Computed values

Calculations on bcc elemental iron [Im-3m, #229] with PBE yield a cell volume per atom of 11.4 A^3/atom. In the lab, Fe (Im-3m) shows a volume of 11.77 Å³/atom (300 K, diffraction).

With MACE-MPA-0+D3(BJ) (machine-learned potential), we obtain for HfZr2TiS4O4 [C2, #5] a cell volume per atom of 17.1 A^3/atom.

Calculations on NbWS2Se2 [P-6m2, #187] with LDA yield a cell volume per atom of 18.9 A^3/atom.

Calculations on Bi2SnGeO7 [Imma, #74] with SevenNet-l3i5+D3(BJ) (machine-learned potential) yield a cell volume per atom of 13.0 A^3/atom.

Calculations on magnesium zinc sulfide (MgZnS2) [Pmc2_1, #26] with MACE-MPA-0 (machine-learned potential) yield a cell volume per atom of 21.7 A^3/atom.

Calculations on ZrHfGe2Si2 [C2, #5] with r2SCAN yield a cell volume per atom of 17.0 A^3/atom.

Calculations on barium strontium fluoride (BaSrF4) [P4/mmm, #123] with SCAN yield a cell volume per atom of 17.8 A^3/atom.

With PBE, we obtain for CaSc2CO2 [I4/mmm, #139] a cell volume per atom of 15.2 A^3/atom.

With SevenNet-l3i5+D3(BJ) (machine-learned potential), we obtain for monoclinic hafnium(IV) oxide [P2_1/c, #14] a cell volume per atom of 11.5 A^3/atom. When it is measured, the volume is 11.53 Å³/atom (diffraction).

Calculations on the Pd-Zn compound PdZn [R-3m, #166] with SevenNet-l3i5 (machine-learned potential) yield a cell volume per atom of 15.0 A^3/atom. Experimentally, PdZn (P4/mmm) has a volume of 14.06 Å³/atom (diffraction).

With r2SCAN, we obtain for the Ta-Nb-W compound TaNbW12 [Cmmm, #65] a cell volume per atom of 16.2 A^3/atom.

With MACE-MPA-0 (machine-learned potential), we obtain for GeSiO4 [P2/c, #13] a cell volume per atom of 8.7 A^3/atom.

With rVV10, we obtain for 1T-chromium ditelluride a cell volume per atom of 26.7 A^3/atom.

Calculations on tantalum niobium phosphide (TaNb3P4) [C2, #5] with PET-MAD-S 1.6+D3(BJ) (machine-learned potential) yield a cell volume per atom of 15.6 A^3/atom.

With PBEsol, we obtain for SrCdF4 [P4/mmm] a cell volume per atom of 14.5 A^3/atom.

With SevenNet-l3i5 (machine-learned potential), we obtain for beta-trisilicon tetranitride a cell volume per atom of 10.6 A^3/atom. As measured, Si3N4 (P63/m) has a volume of 10.40 Å³/atom (295 K, diffraction).

With PET-OMat-S (machine-learned potential), we obtain for B1 yttrium monosulphide a cell volume per atom of 21.1 A^3/atom. Experimentally, it has a volume of 20.65 Å³/atom (diffraction).

Calculations on the Fe-Pd compound FePd3 [Pmmm, #47] with EAM (force field) yield a cell volume per atom of 14.0 A^3/atom.

Calculations on chalcopyrite copper thiogallate with r2SCAN yield a cell volume per atom of 18.6 A^3/atom. Experiment gives it a volume of 18.75 Å³/atom (diffraction).

With PBEsol, we obtain for GaAlPAs [Cm] a cell volume per atom of 21.5 A^3/atom.

With MACE-MPA-0 (machine-learned potential), we obtain for lead hafnium titanium oxide (Pb2HfTiO6) [I4/m, #87] a cell volume per atom of 13.4 A^3/atom.

Calculations on yttrium scandium aluminum nitride (YSc4AlN6) [Pm, #6] with PET-MAD-S 1.6+D3(BJ) (machine-learned potential) yield a cell volume per atom of 11.3 A^3/atom.

Calculations on 1T-platinum(IV) selenide [P-3m1, #164] with rev-vdW-DF2 yield a cell volume per atom of 21.1 A^3/atom. In experiments on PtSe2 (P-3m1), the volume is 20.18 Å³/atom (diffraction).

Calculations on CuAu-ordered Ga2AsP with PET-OMAD-S (machine-learned potential) yield a cell volume per atom of 21.4 A^3/atom.